Calculations on Ag3TiF7 (R3m) (under uniaxial strain of +2% in the [11-20] direction) with DFT (PBEsol) (remark: without LO-TO splitting) yield a highest optical phonon frequency at Γ of 538 cm⁻¹.
Calculations on In2SnS (I-42d) (-0.75% biaxial strain in the (001) plane) with DFT (PBEsol) (remark: without LO-TO splitting) yield a highest optical phonon frequency at Γ of 229 cm⁻¹.
With PET-OMat-S (machine-learned potential), we obtain for CoPtAl2 (Pmc21) (remark: without LO-TO splitting) a highest optical phonon frequency at Γ of 349 cm⁻¹.
Calculations on ZrZnCoAl (F-43m) with DFT (r2SCAN) (remark: without LO-TO splitting) yield a highest optical phonon frequency at Γ of 278 cm⁻¹.
Calculations on AgCo2Al3 (P4/mmm) with PET-OMAD-S (machine-learned potential) (remark: without LO-TO splitting) yield a highest optical phonon frequency at Γ of 375 cm⁻¹.
With DFT (r2SCAN), we obtain for YSi2TaSe8 (I-4m2) (remark: without LO-TO splitting) a highest optical phonon frequency at Γ of 492 cm⁻¹.
With DFT (PBEsol), we obtain for LiNbO3-type ZnTiO3 (R3c) (+3% biaxial strain in the (0001) plane, other dimensions held) (remark: without LO-TO splitting) a highest optical phonon frequency at Γ of 723 cm⁻¹.
With DFT (PBEsol), we obtain for IrNiGe (P4/nmm) (remark: without LO-TO splitting) a highest optical phonon frequency at Γ of 292 cm⁻¹.
With DFT (r2SCAN), we obtain for ZrAlSe (P4/nmm) (remark: without LO-TO splitting) a highest optical phonon frequency at Γ of 382 cm⁻¹.
Calculations on PdPtZn10 (C2/m) with hybrid DFT (HSE06) (remark: without LO-TO splitting) yield a highest optical phonon frequency at Γ of 207 cm⁻¹.
With PET-OMAD-S (machine-learned potential), we obtain for GaB4P4Sb (Imm2) (remark: without LO-TO splitting) a highest optical phonon frequency at Γ of 728 cm⁻¹.
Calculations on PtAuAg2 (P4mm) with EAM (force field) (remark: without LO-TO splitting) yield a highest optical phonon frequency at Γ of 165 cm⁻¹.
With DFT (r2SCAN), we obtain for FeRu3Al4 (P4/mmm) (in the FeNi3Al4 lattice) (remark: without LO-TO splitting) a highest optical phonon frequency at Γ of 404 cm⁻¹.
With DFT (PBEsol), we obtain for chalcopyrite CuInS2 (I-42d) (+1.5% biaxial strain in the (001) plane) (remark: without LO-TO splitting) a highest optical phonon frequency at Γ of 313 cm⁻¹. Measurements on unstrained CuInS2 (I-42d) find a highest zone-centre phonon of 328 cm⁻¹ (infrared spectroscopy).
With PET-MAD-S 1.6+D3(BJ) (machine-learned potential), we obtain for CsRbCd2P2 (P4mm) (under biaxial strain of +1.6% in the (001) plane, other dimensions fixed) (remark: without LO-TO splitting) a highest optical phonon frequency at Γ of 235 cm⁻¹.
With rVV10, we obtain for AsSeCl (C2/m) (remark: without LO-TO splitting) a highest optical phonon frequency at Γ of 254 cm⁻¹.
Calculations on Sc3AlN4 (Pm-3m) (under uniaxial strain of -1.5% in the [001] direction) with DFT (PBEsol) (remark: without LO-TO splitting) yield a highest optical phonon frequency at Γ of 585 cm⁻¹.
Calculations on In3NAs2 (P3m1) (+1% biaxial strain in the (10-10) plane) with PET-MAD-S 1.6 (machine-learned potential) (remark: without LO-TO splitting) yield a highest optical phonon frequency at Γ of 499 cm⁻¹.
Calculations on RbLiTe (P4/nmm) with PET-OMat-S (machine-learned potential) (remark: without LO-TO splitting) yield a highest optical phonon frequency at Γ of 306 cm⁻¹.
With DFT (r2SCAN), we obtain for MgTlO6Cl (P312) (remark: without LO-TO splitting) a highest optical phonon frequency at Γ of 703 cm⁻¹.
Calculations on Zn2Sc3InO8 (R-3m) (in the Zn2Al3InO8 lattice) with DFT (PBEsol) (remark: without LO-TO splitting) yield a highest optical phonon frequency at Γ of 761 cm⁻¹.
Calculations on Si2CGe (P63mc) with hybrid DFT (HSE06) (remark: without LO-TO splitting) yield a highest optical phonon frequency at Γ of 747 cm⁻¹.
Calculations on HfIrCuAl (F-43m) with MACE-MPA-0 (machine-learned potential) (remark: without LO-TO splitting) yield a highest optical phonon frequency at Γ of 251 cm⁻¹.
Calculations on CdZn3Se2Te2 (Cm) ((001) biaxial strain, ε = +3.6%) with hybrid DFT (HSE06) (remark: without LO-TO splitting) yield a highest optical phonon frequency at Γ of 192 cm⁻¹.
Calculations on ZnInAlTe4 (I-4) with HISS+SOC (remark: without LO-TO splitting) yield a highest optical phonon frequency at Γ of 324 cm⁻¹.
With r2SCAN+D3(BJ), we obtain for GaBrI2 (P-1) (remark: without LO-TO splitting) a highest optical phonon frequency at Γ of 297 cm⁻¹.
Calculations on Si3C (P-3m1) (uniaxial [11-20] strain of +3%, laterally clamped) with DFT (PBEsol) (remark: without LO-TO splitting) yield a highest optical phonon frequency at Γ of 723 cm⁻¹.
Calculations on AgCuAl2Se4 (I-4) (P = 4 GPa) with DFT (PBEsol) (remark: without LO-TO splitting) yield a highest optical phonon frequency at Γ of 387 cm⁻¹.
Calculations on Si7C (Amm2) (sheared by +2.25% between the [100] and [001] axes) with hybrid DFT (HSE06) (remark: without LO-TO splitting) yield a highest optical phonon frequency at Γ of 651 cm⁻¹.
With SevenNet-0 (machine-learned potential), we obtain for Pb3PO4F3 (P1) (remark: without LO-TO splitting) a highest optical phonon frequency at Γ of 980 cm⁻¹.
With rVV10, we obtain for 1T-VS2 (P-3m1) (+1.12% shear strain between [11-20] and [0001]) (remark: without LO-TO splitting) a highest optical phonon frequency at Γ of 397 cm⁻¹. In experiments on unstrained VS2 (P-3m1), the highest zone-centre phonon is 390 cm⁻¹ (powder, 5 K, far-infrared absorption in a CsI pellet).
Calculations on Cu2Al2S3Te (C2) with PET-MAD-S 1.6 (machine-learned potential) (remark: without LO-TO splitting) yield a highest optical phonon frequency at Γ of 419 cm⁻¹.